DFT results

At the SevenNet-l3i5 (machine-learned potential) level, FeCo3 in Pmm2 (-1% biaxial strain in the (010) plane) shows a volume per atom of 10.8 Å3/atom. According to PET-OMat-S (machine-learned potential), the gadolinium ruthenium germanide GdRu2Ge2 in I4/mmm, tetragonal has a volume per atom of 18.2 Å3/atom. According to GGA-PBE, ordered KTa0.5Nb0.5O3 in P4/mmm, tetragonal (-1.2% uniaxial strain along [001]) has a volume per atom of 12.9 Å3/atom. At the PET-OMAD-S (machine-learned potential) level, Ag5AuSn2 in Pmm2 shows a volume per atom of 18.1 Å3/atom. According to GFN1-xTB (tight binding), W in Im-3m (-1% biaxial strain in the (001) plane) has a volume per atom of 16.9 Å3/atom. In experiments on unstrained W (Im-3m), the volume is 15.85 Å³/atom (diffraction). According to PET-OMat-S (machine-learned potential), the lead titanium nitride PbTiN2 in R-3m, rhombohedral (at 6 GPa) has a volume per atom of 12.8 Å3/atom. According to r2SCAN+D3(BJ), antifluorite K2Se in Fm-3m, cubic has a volume per atom of 36.8 Å3/atom. Experiment gives it a volume of 37.69 Å³/atom (diffraction). According to GGA-PBEsol, normal spinel Mg2SnO4 (at 5 GPa) has a volume per atom of 10.9 Å3/atom. According to Stillinger-Weber (force field), the cadmium zinc sulfide Cd2ZnS3 in I-4m2, tetragonal (+2% uniaxial strain along [100]) has a volume per atom of 23.2 Å3/atom. At the GGA-PBE level, the scandium indium nitride Sc2InN3 in P-3m1, trigonal shows a volume per atom of 12.0 Å3/atom. According to GGA-PBEsol, HfTa2C3 in I4/mmm (+1.6% uniaxial strain along [100]) has a volume per atom of 11.4 Å3/atom. According to r²SCAN, the Ag-In compound AgIn in Pm, monoclinic (-1.6% biaxial strain in the (001) plane) has a volume per atom of 20.7 Å3/atom. At the GFN1-xTB (tight binding) level, Ti4VN5 in R-3m (+0.75% biaxial strain in the (11-20) plane) shows a volume per atom of 8.7 Å3/atom. According to GGA-PBE, GaInBN3 in P3m1 has a volume per atom of 11.2 Å3/atom. According to GGA-PBEsol, the lanthanum scandium aluminum oxide La2ScAlO6 in P4/mmm, tetragonal (at 10 GPa) has a volume per atom of 11.3 Å3/atom. According to MACE-MPA-0 (machine-learned potential), ordered GaTe0.25Se0.25S0.5 in Amm2, orthorhombic has a volume per atom of 24.6 Å3/atom. At the GGA-PBE level, the barium aluminum hafnium oxide BaAl2HfO6 in P4/mmm, tetragonal shows a volume per atom of 10.7 Å3/atom. According to GGA-PBEsol, the zirconium tantalum carbide ZrTa2C3 in P-3m1, trigonal has a volume per atom of 11.5 Å3/atom. According to r2SCAN+rVV10, ordered InCl0.5I0.5 in Amm2, orthorhombic has a volume per atom of 32.7 Å3/atom. At the SevenNet-l3i5 (machine-learned potential) level, Sr3GeS in P3m1 (+3% biaxial strain in the (0001) plane) shows a volume per atom of 35.5 Å3/atom. At the GGA-PBE level, NiC3P4 in I-42m, tetragonal (at 4 GPa) shows a volume per atom of 11.2 Å3/atom. At the GGA-PBE level, Cu2TlSe2 in I4/mmm (+1.2% biaxial strain in the (100) plane) shows a volume per atom of 22.3 Å3/atom. According to PET-OMat-S (machine-learned potential), the lanthanum ruthenium silicide LaRu2Si2 in I4/mmm, tetragonal has a volume per atom of 18.0 Å3/atom. According to Tersoff (force field), ordered Ge0.25Si0.75 in P-4m2, tetragonal (-1.5% biaxial strain in the (001) plane) has a volume per atom of 20.3 Å3/atom.